LiVNi₄Ga₄ (space group R3̄m) by DFT-r2SCAN => cell volume per atom 12.2 Å³/atom
YCo2 (space group P4/nmm) by DFT-PBE => mass density 6.55 g/cc, decomposition energy (negative if stable) 114 meV per atom, energy of cohesion 4.82 eV atom⁻¹, electronic DOS g(E_F) 1.20 per eV per atom
GdW₂N₄ (space group Pmm2) by DFT-r2SCAN => ΔE_f -1.04 eV atom⁻¹
SrLaInO₄ (space group C2/m) by TASK => calculated energy difference ΔE_g between the smallest direct and fundamental band gaps in TASK 0.00 eV
gamma′-Fe₂Ni₂N by r2SCAN with spin-orbit coupling, self-consistent => K (self-consistent r2SCAN+SOC) 1.45 MJ/m³, magnetocrystalline anisotropy energy per magnetic site in r2SCAN with self-consistent spin-orbit coupling 0.159 meV
NiRe2O8 (space group P-3m1) by PBE+U+D3, of the electrons alone => n 1.755, birefringence Δn 0.064
Cu₂ZnGa₂S₅ (space group C222) by DFT-r2SCAN => cell volume per atom 18.8 Å³/atom
Sc8ZrTe (space group Cmc21) by DFT-PBEsol => net spin moment 0.00 Bohr magnetons per atom
FePdCl₆ (space group C2) by r2SCANh => E_g (r2SCANh) 1.53 eV, minimum direct gap minus fundamental gap from r2SCANh 0.06 eV
Ti₂MoB₆ (space group P6/mmm) by DFT-PBE => net spin moment 0.00 Bohr magnetons per atom
V₅O₁₁ (space group P1̄) by DFT-r2SCAN => cell volume per atom 12.6 Å³/atom
GeAsH₃Br₄ (space group P2₁) by r2SCAN+D4 => calculated direct band gap 3.63 eV
Eu2NiO4 (space group I4/mmm) by r2SCAN+rVV10 (remark: the magnetic order is undecided) => net spin moment 2.00 Bohr magnetons per atom
LaOBr (space group R3̄m) by vdW-DF3-opt2 => net spin moment 0.00 Bohr magnetons per atom
CsPt (space group P6₃/mmc) by r2SCAN+rVV10 => cell volume per atom 35.6 Å³/atom
Tl₃Be₂Br₁₁ (space group R32) by r2SCAN+rVV10 => ΔE_f -0.80 eV atom⁻¹
Ti₆HgAlN₂ (space group Fm3̄m) by DFT-r2SCAN => cell volume per atom 14.1 Å³/atom
Rh₂CrGe (space group Fm3̄m) by DFT-PBE => cell volume per atom 14.0 Å³/atom
SrAlSbTe4 (space group P63mc) by DFT-r2SCAN => net spin moment 0.00 Bohr magnetons per atom
ThMn₂AsN (space group Cmcm) by r2SCAN+rVV10 => mass density 8.00 g/cc, decomposition energy (negative if stable) 76 meV per atom, energy of cohesion 5.33 eV atom⁻¹, electronic DOS g(E_F) 0.29 per eV per atom
Bi₂NiHfO₆ (space group R3) by DFT-r2SCAN => ΔE_f -1.95 eV atom⁻¹
MoIrAl2 (space group P4/nmm) by DFT-PBE => cell volume per atom 14.7 Å³/atom
TaVMo2B4 (space group Amm2) by DFT-r2SCAN => G 214.6 GPa, modulus of elasticity 522 GPa
LaNi4Ga (space group Cmmm) by r2SCAN+rVV10 => net spin moment 0.00 Bohr magnetons per atom
Mg₃Ti₄V₂N₉ (space group I4₁/a), spin-restricted by DFT-r2SCAN => cell volume per atom 9.3 Å³/atom
perovskite SrHfS3 (space group Pnma) by HSE06 under pressure (with r2SCAN's cells and pressures) => HSE06 volume deformation potential of the minimum direct band gap 0.94 eV
Ho₃Ag₄Sb₄ (space group P4̄3m) by DFT-r2SCAN => ΔE_f -0.61 eV atom⁻¹
Sr₂ScVO₆ (space group I4/m) by DFT-r2SCAN => mass density 5.00 g/cc, decomposition energy (negative if stable) 63 meV per atom, energy of cohesion 6.18 eV atom⁻¹
W₂NiBe₂Si (space group Cmcm) by DFT-r2SCAN => ΔE_f -0.44 eV atom⁻¹
CuHf2N2 (space group I4/mmm), no spin by DFT-r2SCAN => G 144 GPa, modulus of elasticity 357 GPa
NaCdAs (space group P4/nmm) by DFT-PBE => net spin moment 0.00 Bohr magnetons per atom
Tl₂Cu₂SnS₄ (space group Ibam) by DFT-r2SCAN => calculated electronic band gap 0.43 eV [measured: band gap = 1.4 eV (powder)]